First-principles data

formula  symmetry  method  remark  result  measured
trigonal Ag1 Al1 Cu1  No. 156  r²SCAN  -  volume 14.8 Å³/atom  -
hexagonal WP (tungsten phosphide)  No. 194  GGA-PBE  -  volume 14.6 Å³/atom  WP (Pnma): volume 14.39 Å³/atom (diffraction)
K2HF  P4/mmm  PBEsol+D3  -  mean electron mass 0.70 m_e  -
GaP (gallium phosphide)  -  GGA-PBEsol  -  mean electron mass 0.31 m_e  electron mass 0.35 m_e (zincblende)
face-centered cubic titanium  -  GGA-PBE  doubtful: it includes the strain energy of another functional's geometry  energy relative to the hcp structure 57.62 meV/atom  -
cubic Mo3 Ni1  No. 221  GGA-PBEsol  -  elastic constant C44 148.8 GPa; Drude plasma energy (mean over directions) 7.636 eV; resistivity times mean free path, ρλ (mean over directions) 5.902 10⁻¹⁶ Ω m²; Poisson's ratio (Hill average) 0.351; longitudinal speed of sound in a polycrystal 6.080 km/s; transverse speed of sound in a polycrystal 2.910 km/s  -
rhombohedral Ga2 Li3  No. 166  GGA-PBEsol  -  phonon-limited resistivity at 300 K 11.6 μΩ cm  -
B2 CdAg  -  GGA-PBE  -  volume 19.4 Å³/atom  volume 18.46 Å³/atom (diffraction)